Simulation summary

monoclinic Bi₂Se₃ in C2/m, at 1 GPa; vdW-DF2; computed smallest direct gap 0.312 eV [experiment: Bi2Se3 (trigonal layered, R-3m) at ambient pressure: band gap = 0.2 eV (optical measurement)]
PbSnO3 in Pm-3m, on the lattice of PbTiO3; LDA+U; computed smallest direct gap 2.954 eV [experiment: unstrained PbSnO3 (Fd-3m): band gap = 2.8 eV (powder, UV-vis diffuse reflectance)]
cubic Cd₃PbTe₄ in P4̄3m; HSE06; computed smallest direct gap 2.052 eV
trigonal ZrSnS₂Se₂ in P3̄m1, on the lattice of TiSnS2Se2; HSE06+D3; computed smallest direct gap 1.645 eV
orthorhombic Al₃BN₄ in Imm2; HSE06; computed smallest direct gap 4.317 eV
triclinic C₁₄H₁₂F₁₂I₂N₂ in P1̄; r²SCAN; computed smallest direct gap 4.219 eV
orthorhombic ZnSnP₁₄ in Pnma, -1.5% uniaxial strain along [010]; HSE06; computed smallest direct gap 1.891 eV; energy relative to the unstrained cell 2.691 meV/atom; uniaxial stress, positive in tension -2.778 GPa [experiment: unstrained ZnSnP14 (Pnma): band gap = 1.6 eV]
Cs6OTe2 in P-3m1, at 0.5 GPa; DD-r²SCANH; computed smallest direct gap 3.459 eV; median energy of the optical transitions 6.953 eV
A-type Y2O3 in P-3m1, -3.6% uniaxial strain along [1-100], other dimensions held; PBEsol0; computed smallest direct gap 6.861 eV [experiment: unstrained Y2O3 (Ia-3): band gap = 5.6 eV (approximate value)]
zincblende MgTe, -1.5% uniaxial strain along [111]; HSE06; computed smallest direct gap 3.203 eV; median energy of the optical transitions 5.914 eV; energy relative to the unstrained cell 1.145 meV/atom; uniaxial stress, positive in tension -0.718 GPa [experiment: unstrained MgTe (F-43m): band gap = 3.6 eV]
triclinic C₉H₅N in P1̄, +3% biaxial strain in the (010) plane; HSE06+D3(BJ) (remark: doubtful: the cell may not be fully relaxed); computed smallest direct gap 3.870 eV; hole mass (harmonic mean over directions) 3.306 m_e
N in P42/mnm; DD-PBE0; computed smallest direct gap 14.60 eV [experiment: N2 (Pa-3): optical gap = 8.5 eV (film, 6 K, VUV absorption)]
rhombohedral SrB₂PtO₆ in R3̄, -1.2% biaxial strain in the (0001) plane; PBEsol; computed smallest direct gap 2.529 eV
triclinic C₄H₅N₃O₂ in P1, at 3 GPa; optPBE-vdW (remark: doubtful: it relaxed to a cell whose proportions differ from the given one's by over 8%); computed smallest direct gap 1.799 eV
monoclinic ordered Mg₀.₂Cd₀.₈S₀.₆Se₀.₄ in C2/m; HSE06; computed smallest direct gap 0.976 eV
MgHg2Zn2S5 in C2221; LDA; computed smallest direct gap 0.826 eV
hexagonal YSeH in P6̄m2; HSEsol; computed smallest direct gap 2.632 eV; median energy of the optical transitions 5.817 eV
wurtz-stannite AgCd₂GaS₄, -3.6% uniaxial strain along [001]; TASK; computed smallest direct gap 2.611 eV [experiment: unstrained AgCd2GaS4 (orthorhombic, Pmn21): optical gap = 2.15 eV (300 K)]
monoclinic C₄H₃BrN₂ in P2₁/c; DD-r²SCANH; computed smallest direct gap 6.102 eV
monoclinic C₄H₂₁NO₆ in P2₁/m, at 0.5 GPa; r²SCAN+D3(BJ); computed smallest direct gap 5.239 eV
cubic RbKZnS in F4̄3m; DD-r²SCANH; computed smallest direct gap 3.139 eV
ilmenite-type CuVO3 in R-3, +4.5% uniaxial strain along [0001], other dimensions held; r²SCAN-L; computed smallest direct gap 0.757 eV
trigonal InGa₂Al₃P₆ in P3m1; WC; computed smallest direct gap 1.138 eV
monoclinic LiH₃NCl in P2₁; DD-RSH-CAM; computed smallest direct gap 9.019 eV
trigonal AlB₂N₂P in P3m1, at 4 GPa; ωB97X; computed smallest direct gap 6.734 eV
triclinic C₁₄H₁₀N₄O₄ in P1̄; rev-vdW-DF2; computed smallest direct gap 2.481 eV
rhombohedral LaFBr₂ in R3m; r²SCAN; computed smallest direct gap 4.305 eV
tetragonal Be₂SnPbAs₄ in I4̄; SCAN; computed smallest direct gap 0.450 eV
Hg3Zn3S4Se2 in P3m1; HSE06; computed smallest direct gap 0.731 eV
trigonal Mg₂Ga₂S₅ in P3̄m1, -2% biaxial strain in the (0001) plane; sX-LDA; computed smallest direct gap 2.285 eV; energy relative to the unstrained cell 8.921 meV/atom; mean in-plane stress, positive in tension -3.538 GPa
C22H18N4O6S2 in P21/c, +0.5% uniaxial strain along [100]; HSE06+D3; computed smallest direct gap 2.157 eV
monoclinic SnGe₂SSe₅ in Cm, +1.6% biaxial strain in the (001) plane; AK13; computed smallest direct gap 1.257 eV